According to HSE12s, L12 TiIr3 [Pm-3m] has a computed VBM–CBM gap of 0.00 eV.
At the DFT (LDA) level, In3Se2S2 [C2/m] shows a mean atomic volume of 22.9 A^3/atom.
According to PBEsol+SOC, ordered ScTe0.5Se0.5 [R3m] has an electronic density of states near the Fermi level (within about 0.2 eV) of 0.286 states/eV per atom and a mean Fermi velocity ⟨vF⟩ of 2.504 10⁵ m/s.
According to TM, Fe3GaSi2 [P6/mmm] (-0.8% biaxial strain in the (0001) plane) has a total magnetic moment per atom of 0.00 μ_B/atom.
At the OFR2 level, rock-salt InAs [Fm-3m] (under uniaxial strain of -1.5% in the [110] direction) shows an electronic density of states near the Fermi level (within about 0.2 eV) of 0.551 states/eV per atom, a mean Fermi velocity ⟨vF⟩ of 7.955 10⁵ m/s, a strain energy of 1.766 meV/atom and a uniaxial normal stress (compression negative) of -1.348 GPa.
At the DFT (r2SCAN) level, HfTa2WO10 [P4mm] (sheared by +3.6% between the [110] and [001] axes) shows a strain energy of 1.092 meV/atom and a τ_shear of 0.774 GPa.
At the DFT (r2SCAN) level, Pb4CGe3 [P-4m2] shows a formation energy per atom of 0.62 eV atom⁻¹.
At the rVV10 level, alpha-GeSe [Pnma] (under uniaxial strain of +0.5% in the [010] direction) shows a computed minimum direct energy gap of 0.872 eV. Experimentally, unstrained GeSe (Pnma) has a smallest direct gap of 1.15 eV (single crystal, room-temperature absorption).
According to DFT (r2SCAN), InGa5Sb6 [R3] has a formation energy per atom of -0.21 eV atom⁻¹.
At the hybrid DFT (HSE06) level, PtGaAl2 [Cmcm] shows a mean atomic volume of 16.5 A^3/atom.
According to SevenNet-l3i5 (machine-learned potential), CoNiAgIr [Pmm2] (under uniaxial strain of -0.5% in the [010] direction) has a lowest Γ-point phonon frequency excluding acoustic modes (imaginary reported as negative) of 60.87 cm⁻¹.
At the DFT (r2SCAN) level, ordered Mg0.25Zn0.75S [C2/m] (remark: without LO-TO splitting) shows a highest Γ-point phonon frequency of 312 cm⁻¹.